| crystal | space group | theory | result | expt. |
|---|---|---|---|---|
| MnCu6La4S10 | P-1, triclinic | vdW-DF3-opt2 | spin moment of Mn 4.12 μB | - |
| β-MnS | F-43m | optB86b-vdW | spin moment of Mn 3.78 μB | ordered moment 5 μB (β, zinc blende, for Mn) |
| cubic V2MnO4 | - | HSEsol | spin moment of Mn 3.98 μB; spin moment of V 1.53 μB | ordered moment 4.2 μB (for Mn, roughly, at 5 K, by neutron diffraction, on a powder), ordered moment 1.3 μB (for V, roughly, at 5 K, by neutron diffraction, on a powder) |
| Mn2Al3Si3O11(OH)3 | P21/m | SCAN | spin moment of Mn 4.24 μB | - |